First-principles data

r2SCAN+rVV10 gives GeBi<sub>2</sub>Te<sub>4</sub> [R3m, rhombohedral] a cell volume per atom of 32.6 Å^3/atom. In experiments on GeBi2Te4 (R-3m), the volume is 29.61 Å³/atom (diffraction).

PET-OMAD-S (machine-learned potential) gives Ga10AlSbP12 [P1] a cell volume per atom of 20.7 Å^3/atom.

DFT (PBE) gives TiTaSiGe [Cm, monoclinic] a cell volume per atom of 16.1 Å^3/atom.

GFN1-xTB (tight binding) gives Al2AsP [P-4m2] a cell volume per atom of 21.4 Å^3/atom.

DFT (PBEsol) gives ZrGeSi<sub>4</sub>N<sub>8</sub> [Pm, monoclinic] a cell volume per atom of 11.8 Å^3/atom.

DFT (PBEsol) predicts that Mg<sub>3</sub>P<sub>2</sub> [Pn-3m, cubic] has a cell volume per atom of 21.4 Å^3/atom. In experiments on it, the volume is 20.75 Å³/atom (diffraction).

DFT-LDA gives NbMoAs<sub>4</sub> [P1, triclinic] a cell volume per atom of 17.1 Å^3/atom.

DFT (r2SCAN) predicts that ZrSn<sub>3</sub>Si<sub>4</sub>S<sub>2</sub>O<sub>14</sub> [Pm, monoclinic] has a cell volume per atom of 12.7 Å^3/atom.

PET-OMat-S (machine-learned potential) gives PdNiGe<sub>2</sub> [Pmn2<sub>1</sub>, orthorhombic] a cell volume per atom of 15.2 Å^3/atom.

DFT (PBEsol) gives Fe<sub>2</sub>CoPd [P4/mmm, tetragonal] a cell volume per atom of 12.1 Å^3/atom.

DFT (PBEsol) predicts that SnGeO4 [Cmmm] has a cell volume per atom of 10.8 Å^3/atom.

GFN1-xTB (tight binding) predicts that Ga2BAl3As6 [P31m] has a cell volume per atom of 20.7 Å^3/atom.